Simulation summary

## tetragonal Al2CuIr (P4/mmm, #123), -1% biaxial strain in the (100) plane
PBE results
N(E) within ~0.2 eV of E_F: 0.290 states/eV per atom
strain energy: 1.905 meV/atom
average in-plane normal stress (+ tensile, − compressive): -2.234 GPa

## orthorhombic HfTiCrN3 (Imm2, #44), +1% biaxial strain in the (001) plane
LDA results
N(E) within ~0.2 eV of E_F: 0.385 states/eV per atom
electron spin polarization in an energy window around E_F: -18.38 %
largest on-site spin moment: 1.899 Bohr magnetons

## monoclinic SnMgGe2Sb4 (Cm, #8), -3% uniaxial strain along [010]
PBE results
N(E) within ~0.2 eV of E_F: 0.383 states/eV per atom
uniaxial stress σ (positive in tension): -3.202 GPa

## hexagonal SnGaFe6 (P-6m2, #187), spins ferromagnetic
PBEsol results
N(E) within ~0.2 eV of E_F: 0.556 states/eV per atom
electron spin polarization in an energy window around E_F: -25.45 %
largest on-site spin moment: 2.164 Bohr magnetons

## Ta2AsP (Imm2), +0.75% uniaxial strain along [100]
PBEsol results
remark: doubtful
N(E) within ~0.2 eV of E_F: 0.141 states/eV per atom

## W7Co (C2/m), on the lattice of W7Mo
PBEsol results
N(E) within ~0.2 eV of E_F: 0.696 states/eV per atom
electron spin polarization in an energy window around E_F: -16.47 %
largest on-site spin moment: 1.515 Bohr magnetons

## SnVS4, nanosheet
PBE results
N(E) within ~0.2 eV of E_F: 0.425 states/eV per atom
electron spin polarization in an energy window around E_F: 70.37 %
largest on-site spin moment: 0.804 Bohr magnetons

## orthorhombic Ga3InN3Sb (Pmm2, #25)
r2SCAN results
N(E) within ~0.2 eV of E_F: 0.125 states/eV per atom

## AgCuS2 (P21/c), +1.5% biaxial strain in the (001) plane
PBE+D3(BJ) results
N(E) within ~0.2 eV of E_F: 0.394 states/eV per atom

## rock-salt niobium mononitride
PBE results
N(E) within ~0.2 eV of E_F: 0.497 states/eV per atom
mean magnitude of the group velocity on the Fermi surface: 8.303 10⁵ m/s
Hill shear modulus: 134.7 GPa
Young's modulus (Voigt–Reuss–Hill average): 353.0 GPa
elastic constant C11: 657.2 GPa
elastic constant C12: 135.4 GPa
experiment: shear modulus 165 GPa (Voigt average of elastic constants measured by neutron scattering), Young's modulus 360 GPa (cubic, 298 K), C11 608 GPa (295 K, neutron scattering), C12 134 GPa (295 K, neutron scattering)

## YPd2Si2 (I4/mmm), on the lattice of YNi2Si2
vdW-DF-cx results
N(E) within ~0.2 eV of E_F: 0.438 states/eV per atom

## trigonal PtPdAsI (P3m1, #156)
LAK results
N(E) within ~0.2 eV of E_F: 0.597 states/eV per atom

## orthorhombic Nb2LiO5 (Cmmm, #65), +2.25% uniaxial strain along [010], other dimensions held
r2SCAN results
N(E) within ~0.2 eV of E_F: 0.228 states/eV per atom
strain energy: 5.536 meV/atom
uniaxial stress σ (positive in tension): 6.196 GPa

## NiAs-type platinum monobismuthide (P6_3/mmc, #194)
LDA (VWN) results
N(E) within ~0.2 eV of E_F: 0.506 states/eV per atom
mean magnitude of the group velocity on the Fermi surface: 8.408 10⁵ m/s

## zinc-blende gallium bismide, -2% biaxial strain in the (110) plane
PBE results
N(E) within ~0.2 eV of E_F: 0.123 states/eV per atom
strain energy: 5.788 meV/atom
average in-plane normal stress (+ tensile, − compressive): -1.396 GPa

## CoRh (P-6m2)
LAK results
N(E) within ~0.2 eV of E_F: 0.717 states/eV per atom
mean magnitude of the group velocity on the Fermi surface: 4.725 10⁵ m/s
electron spin polarization in an energy window around E_F: -50.27 %
largest on-site spin moment: 2.171 Bohr magnetons